MGGAC run on ordered Hf0.5Ti0.5Br3 in P-31m, ε_biax = +4.5% in the (11-20) plane (remark: doubtful: the cells may be in different spin or electronic states, so their differences needn't come from the stated change) finished: largest spin moment on one atom = 1.494 μB
DFT (LDA) run on Ir2MnTa in P4/mmm, magnetic ordering: UUD finished: largest spin moment on one atom = 1.774 μB
DFT-r2SCAN run on VInCaF6 in P312, uniaxial [0001] strain of +2%, laterally clamped finished: largest spin moment on one atom = 1.857 μB, energy relative to the unstrained cell = -0.060 meV/atom, uniaxial stress, positive in tension = 0.504 GPa
DFT-r2SCAN run on NiMnTl2F7 in Imma finished: largest spin moment on one atom = 3.740 μB
DFT-PBEsol run on GdVO4 in I41/amd, +1.5% biaxial strain in the (100) plane, other dimensions held finished: largest spin moment on one atom = 6.787 μB, energy relative to the unstrained cell = 5.807 meV/atom, mean in-plane stress, positive in tension = 4.849 GPa
DFT-r2SCAN run on SrLa2FeO5 in I4/mcm finished: largest spin moment on one atom = 3.500 μB
DFT-r2SCAN run on Mn2PbCl6 in P-31m, -1% [0001] uniaxial strain finished: largest spin moment on one atom = 4.527 μB, energy relative to the unstrained cell = 0.240 meV/atom, uniaxial stress, positive in tension = -0.288 GPa
DFT-HSE06 run on Pu2SOF2 in P-4m2 finished: largest spin moment on one atom = 4.580 μB
DFT-HSE06 run on Cr2KF7 in Cmmm (remark: not the ground state) finished: largest spin moment on one atom = 2.591 μB
DFT-HSE06 run on Cr2Mg2O7 in C2/m, ↑↑ spin arrangement finished: largest spin moment on one atom = 1.236 μB
DFT-HSE06 run on Pb4Fe3O8F in P4/mmm, at 3 GPa finished: largest spin moment on one atom = 4.274 μB
DFT-r2SCAN run on PbOsF6 in R-3m finished: largest spin moment on one atom = 1.202 μB
DFT-HSE06 run on VFeSb2O8F2 in P-1 finished: largest spin moment on one atom = 2.807 μB
WC run on InFeGaF6 in C2, spins up-up-down-down finished: largest spin moment on one atom = 3.634 μB, energy relative to the parallel start = 0.589 meV per Fe atom
PBEsol+U run on CmCl3 in P63/m, +2.4% shear strain between [11-20] and [1-100] finished: largest spin moment on one atom = 6.769 μB, energy relative to the unstrained cell = 0.765 meV/atom, shear stress = 0.422 GPa
HISS run on V4O9 in Pnma, uniaxial [010] strain of +1.5%, laterally clamped finished: largest spin moment on one atom = 0.835 μB, energy relative to the unstrained cell = 2.772 meV/atom, uniaxial stress, positive in tension = 5.107 GPa
TPSS run on β-O, pressurized to 1.5 GPa finished: largest spin moment on one atom = 0.802 μB
r²SCAN+D3(BJ) run on C30H16N9 in P-1, pressurized to 2 GPa finished: largest spin moment on one atom = 0.074 μB
DFT-HSE06 run on V2OH2F2 in C2/c, applied [010]–[001] shear of +3.6% finished: largest spin moment on one atom = 1.568 μB, energy relative to the unstrained cell = 3.171 meV/atom, shear stress = 2.562 GPa
DFT-PBEsol run on Nb2NiO6 in P42/mnm finished: largest spin moment on one atom = 1.510 μB, energy relative to the Cmmm order = -33.00 meV/atom
SCAN0 run on MnCO3 in P2/c, magnetic ordering: UUD finished: largest spin moment on one atom = 4.630 μB, energy relative to the parallel start = -4.749 meV per Mn atom; vs observed: MnCO3 (calcite, R-3c): ordered moment 5 μB (for Mn)
DFT-PBEsol run on ZnCdMnNbO6 in P1, spins alternating (001) planes finished: largest spin moment on one atom = 3.205 μB, energy relative to the ferromagnetic start = -5.34 meV per Mn atom
BEEF-vdW run on GdSH in P4/nmm, at 6 GPa finished: largest spin moment on one atom = 6.759 μB
PBEsol+SOC run on double perovskite OsLa2LiO6 finished: largest spin moment on one atom = 1.724 μB, largest orbital moment on one atom, in size = 0.109 μB; vs observed: ordered moment 1.81 μB (powder, for Os, 3.5 K, neutron diffraction)
HSEsol run on RhRbCsCl4Br2 in I-4m2 finished: largest spin moment on one atom = 0.562 μB
DFT-HSE06 run on NiBiF5 in C2/c, spins up-down-up-down finished: largest spin moment on one atom = 1.788 μB, energy relative to the parallel start = -11.69 meV per Ni atom
WC run on rhombohedral FeBiO3, (11-20)-plane biaxial strain: +2%, cell clamped out of plane finished: largest spin moment on one atom = 3.635 μB; vs observed: unstrained FeBiO3 (R3c): ordered moment 3.8 μB (for Fe, approximate)
DFT-r2SCAN run on AuCrSe4 in P2/m, magnetic ordering: UUD finished: largest spin moment on one atom = 2.773 μB, energy relative to the parallel start = -14.20 meV per Cr atom
DFT-PBEsol run on CrNiF6 in R-3, -3% biaxial strain in the (0001) plane finished: largest spin moment on one atom = 1.774 μB, energy relative to the unstrained cell = 3.813 meV/atom, mean in-plane stress, positive in tension = -1.938 GPa
r²SCAN+D3(BJ) run on Pt2Ti2VS10 in P-3m1, in the VSn2Pt2S10 lattice finished: largest spin moment on one atom = 1.365 μB
DFT-r2SCAN run on rosiaite-type NiSb2O6, pressurized to 6 GPa finished: largest spin moment on one atom = 1.705 μB; vs observed: NiSb2O6 (P42/mnm) at ambient pressure: ordered moment 1.6 μB (for Ni, 1.5 K, neutron powder diffraction)
PBEsol+SOC run on MnAt2 in C2/m finished: largest spin moment on one atom = 4.271 μB, largest orbital moment on one atom, in size = 0.077 μB